- tetragonal W2IrRu (I4/mmm): vdW-DF-cx atomic volume 14.8 Å3/atom
- trigonal In7AlN8 (P3m1): r2SCAN meta-GGA atomic volume 14.9 Å3/atom
- hexagonal VCoSi (P-62m): r2SCAN meta-GGA atomic volume 11.9 Å3/atom [experiment: VCoSi (Pnma): volume 12.23 Å³/atom (293 K, diffraction)]
- SrZrO2Te (P4mm): GGA-PBEsol atomic volume 20.9 Å3/atom
- MgYPdAg (F-43m): LAK atomic volume 21.2 Å3/atom
- hexagonal Hf4RuAlC2 (P-6m2): DFT-LDA atomic volume 15.2 Å3/atom
- W3Ge5As (C2): HISS atomic volume 14.9 Å3/atom
- rhombohedral In4GaAs2Sb3 (R3m): GGA-PBEsol atomic volume 30.8 Å3/atom